1T-SnSe2 in P-3m1, +1% biaxial strain in the (0001) plane by LDA+SOC → volume 24.8 Å³/atom; vs experiment: unstrained SnSe2 (P-3m1): volume 25.73 Å³/atom (diffraction)
Pb5HgS6 in P-6m2 by GGA-PBEsol → volume 30.1 Å³/atom
B6N5P in Cm by GFN1-xTB (tight binding) → volume 6.9 Å³/atom
Ti2CS2 in I4/mmm, biaxially strained by +1% in the (001) plane by optB88-vdW → volume 17.8 Å³/atom
Bi3Sb5 in R3m by SevenNet-l3i5 (machine-learned potential) → volume 34.0 Å³/atom
Mo2SSe3 in P3m1 by optB86b-vdW → volume 19.8 Å³/atom
K2CuSb in Cmcm, -2% biaxial strain in the (001) plane by PET-OMAD-S (machine-learned potential) → volume 30.7 Å³/atom
Zr3CN in R3m by GGA-PBEsol → volume 14.7 Å³/atom
Ag (elemental silver) by PBE+D3(BJ) → volume 16.9 Å³/atom; vs experiment: volume 17.05 Å³/atom (293 K, diffraction)
Ti2ZnN2 in P4mm, pressurized to 10 GPa by MACE-MPA-0 (machine-learned potential) (remark: doubtful: it relaxed to a cell whose proportions differ from the given one's by over 8%) → volume 13.1 Å³/atom
CuAlNCl in R3m by vdW-DF-cx → volume 15.6 Å³/atom
ZrTiMo2Si4 in Pmm2, -1% uniaxial strain along [001] by r2SCAN meta-GGA → volume 15.7 Å³/atom
Ca2CuFeO4 in P4/mmm by SevenNet-l3i5 (machine-learned potential) → volume 12.4 Å³/atom
GaInAsSb in R3m by revPBE → volume 31.1 Å³/atom
Pb2ZrSnO6 in Amm2, -2% biaxial strain in the (100) plane by GGA-PBEsol → volume 13.8 Å³/atom
sphalerite (zinc(II) sulfide), pressurized to 2 GPa by GGA-PBE → volume 19.6 Å³/atom; vs experiment: ZnS (F-43m) at ambient pressure: volume 20.51 Å³/atom (diffraction)
ScInAl2N4 in I-4 by DFT-LDA → volume 12.1 Å³/atom
HfZrTa2Si4 in Pm by GGA-PBE → volume 16.4 Å³/atom
CdZnF4 in Cmmm by AM05 → volume 13.2 Å³/atom
Ti2WRu3 in Cmmm by PET-MAD-S 1.6 (machine-learned potential) → volume 14.8 Å³/atom
Nb4AlC3 MAX phase by GGA-PBE → volume 13.1 Å³/atom
GaB5As6 in Pmm2, -2% [001] uniaxial strain by r2SCAN meta-GGA → volume 14.9 Å³/atom
Ge (germanium) by GGA-PBE → volume 24.2 Å³/atom; vs experiment: volume 22.64 Å³/atom (298 K, diffraction)
GaAlO3 in R32 by GGA-PBE → volume 9.4 Å³/atom
PtNi3Ge4 in Pm, -1% biaxial strain in the (100) plane by GGA-PBE → volume 14.4 Å³/atom
RhCo4Ni in P3m1, pressurized to 4 GPa by GGA-PBEsol → volume 10.9 Å³/atom
zinc-blende GaN in F-43m, +3% biaxial strain in the (110) plane by rev-vdW-DF2 → volume 12.3 Å³/atom; vs experiment: unstrained GaN (P63mc): volume 11.52 Å³/atom (diffraction)
In6P2AsSb3 in Pmm2 by r2SCAN meta-GGA → volume 30.7 Å³/atom
WCo2Ni2Si7 in R3m, biaxially strained by +0.5% in the (0001) plane by GFN1-xTB (tight binding) (remark: doubtful: it relaxed to a cell whose proportions differ from the given one's by over 8%) → volume 15.6 Å³/atom
B2 ZrCo in Pm-3m by CHGNet 0.3.0 (machine-learned potential) → volume 16.3 Å³/atom; vs experiment: volume 16.09 Å³/atom (diffraction)
BiSbTe2 in P3m1, biaxially strained by +2.4% in the (0001) plane by PBE+D3(BJ) → volume 33.0 Å³/atom
Al2NP in P-3m1 by vdW-DF-cx → volume 11.8 Å³/atom